Computed values

| Formula | Space group | System | experimental value | Method | Result |
|---|---|---|---|---|---|
| cesium hexafluorohafnate (Cs2HfF6) | No. 164 | - | volume = 19.65 Å³/atom (diffraction) | vdW-DF-C09 | volume 18.0 A^3/atom |
| ZrGeSi | Fdd2 | (010) surface, 4.6 Å film | - | DFT (PBE) | workfunction 3.85 eV |
| lead chromate (PbCrO4) | No. 65 | (010)-oriented surface, film thickness 13.4 Å | - | DFT (PBEsol) | net spin moment 0.32 μB/atom |
| CdZnSSe | No. 160 | (11-20)-oriented surface, film thickness 8.2 Å | - | DFT (PBE) | average nearest-neighbor distance ⟨d_NN⟩ 2.415 Å; distance between the top and bottom atomic planes of the slab 7.044 Å; minimum nearest-neighbour distance 2.314 Å |